SOGGA predicts that Cu2AuAl (P4/mmm) has a calculated band gap of 0.0 eV.
HSE06 gives Hf3Ge2 (P4/mbm) (-3.6% biaxial strain in the (001) plane, other dimensions held) a calculated band gap of 0.0 eV. When unstrained Hf3Ge2 (P4/mbm) is measured, the band gap is 0 eV (metallic, no gap).
LDA predicts that CH$_{2}$N$_{4}$ (P1) has a calculated band gap of 4.8 eV.
HSE06 predicts that AgAu$_{2}$InBi$_{2}$ (P$\bar{4}$m2) (with the lattice vectors of AgAu$_{2}$InSb$_{2}$) has a calculated band gap of 0.0 eV.